{"compound": "V5Ge3", "space_group": "I4/mcm, #140", "method": "DFT (r2SCAN)", "total magnetic moment per atom [Bohr magnetons per atom]": 0.00}
{"compound": "Ni5PtBe4", "space_group": "P4/nmm, #129", "method": "DFT (PBE)", "formation energy [eV atom⁻¹]": -0.38}
{"compound": "Nb2MoO6(SeO3)(SeO4)", "space_group": "C2, #5", "system": "(001)-oriented surface", "method": "r2SCAN+rVV10", "semilocal IP [eV]": 8.98, "semilocal EA [eV]": 5.96}
{"compound": "LiAlAs2O7", "space_group": "C2, #5", "expt.": "LiAlAs2O7 (monoclinic): density 4.146 g/cm³ (calculated from lattice parameters, X-ray)", "method": "DFT (r2SCAN)", "calculated density [g cm⁻³]": 4.13, "energy above the lowest-energy combination of other phases [meV/atom]": -12, "atomisation energy per atom [eV atom⁻¹]": 4.78}
{"compound": "Lu5Ir2", "space_group": "C2/c, #15", "method": "DFT (r2SCAN)", "calculated density [g cm⁻³]": 12.38, "energy above the lowest-energy combination of other phases [meV/atom]": -13, "atomisation energy per atom [eV atom⁻¹]": 5.88, "DOS at EF [per eV per atom]": 0.74}
{"compound": "K3BN2", "space_group": "P21/c, #14", "method": "DFT (r2SCAN)", "calculated density [g cm⁻³]": 2.23, "energy above the lowest-energy combination of other phases [meV/atom]": -54, "atomisation energy per atom [eV atom⁻¹]": 3.62}
{"compound": "CaLaSi", "space_group": "P63/mmc, #194", "method": "DFT (r2SCAN)", "average volume per atom [Å³/atom]": 27.2}
{"compound": "NaPd3H", "space_group": "Pm-3m, #221", "method": "r2SCAN+rVV10", "calculated density [g cm⁻³]": 8.84, "atomisation energy per atom [eV atom⁻¹]": 3.48, "DOS at EF [per eV per atom]": 0.65}
{"compound": "ordered CsI0.5Cl0.5", "space_group": "Fm-3m, #225", "method": "r2SCAN+rVV10", "calculated density [g cm⁻³]": 4.32, "energy above the lowest-energy combination of other phases [meV/atom]": 50, "atomisation energy per atom [eV atom⁻¹]": 3.10}
{"compound": "NaNiCoO4", "space_group": "P2/m, #10", "method": "hybrid DFT (HSE06)", "calculated bandgap [eV]": 1.90}
{"compound": "Bi2ZnTiO6", "space_group": "I4mm, #107", "method": "r2SCAN+rVV10", "average volume per atom [Å³/atom]": 13.1}
{"compound": "Na2Sn2O3", "space_group": "Pmc21, #26", "method": "DFT (r2SCAN)", "calculated bandgap [eV]": 0.93}
{"compound": "Rh4Ga5", "space_group": "C2/m, #12", "system": "(010)-oriented surface", "method": "RPBE", "dissociative adsorption barrier of gas-phase CO2 (RPBE) [eV]": 0.92, "RPBE transition-state energy for CO2 dissociation [eV]": 0.92, "E_ads(dissociated CO2, adjacent fragments, RPBE) [eV]": 0.24}
{"compound": "Ta2NbBi", "space_group": "I4/mmm, #139", "method": "r2SCAN+rVV10", "formation energy [eV atom⁻¹]": -0.01}
{"compound": "YPtIn", "space_group": "P-62m", "expt.": "band gap 0 eV (a metal, no gap)", "method": "DFT (r2SCAN)", "calculated bandgap [eV]": 0.00}
{"compound": "Si–CH2–Si dimer bearing HO on the left Si atom and SH on the right", "method": "Quantum ESPRESSO (PBE, equivalent core)", "Si 2p binding energy shift of the left atom [eV]": 0.81, "Si 2p binding energy shift of the right atom [eV]": 0.69}
{"compound": "orthorhombic perovskite CdSnO3", "system": "H_i defect", "method": "r2SCAN, against HSE06's band edges", "acceptor energy level EA measured from the top of the valence band [eV]": 2.57}
{"compound": "BaCa2Ti2H14", "space_group": "I4/mmm", "method": "DFT (r2SCAN)", "calculated density [g cm⁻³]": 2.96, "energy above the lowest-energy combination of other phases [meV/atom]": -93, "atomisation energy per atom [eV atom⁻¹]": 3.12}
{"compound": "Sr3ScGaO6", "space_group": "R-3c, #167", "system": "ion: H, by: interstitial, directions: 1", "method": "r2SCAN (on a learned potential's structures, which DFT didn't relax again where its forces were small, with any size correction from that potential's own relaxations)", "migration energy of interstitial hydrogen [eV]": 0.50}
{"compound": "RaBaH4", "space_group": "Pmc21, #26", "system": "element: H, temperature: 600, vacancies: 2", "method": "PET-MAD corrected by rev-vdW-DF2, by classical dynamics", "base-10 logarithm of the hydrogen tracer diffusivity D* (or its upper bound) at 600 K and 2% vacancies on the H sublattice, by MD using a DFT-corrected machine-learning potential [cm²/s]": -5.66, "log H-ion conductivity (or upper bound) at 600 K with 2% H vacancies [log₁₀ of S/cm]": -0.50}
{"compound": "ThAsSe", "space_group": "P4/nmm, #129", "system": "(001)-oriented surface", "method": "DFT (r2SCAN)", "electron work function [eV]": 3.85}
{"compound": "BaBeSiO4", "space_group": "P63, #173", "method": "GW (G0W0@r2SCAN)", "calculated bandgap [eV]": 7.56}
{"compound": "Ca2TeCl2", "space_group": "P-3m1", "method": "hybrid DFT (HSE06)", "calculated direct band gap [eV]": 4.10}
{"compound": "BeCN2", "space_group": "Cmc21, #36", "method": "r2SCAN+rVV10", "total magnetic moment per atom [Bohr magnetons per atom]": 0.00}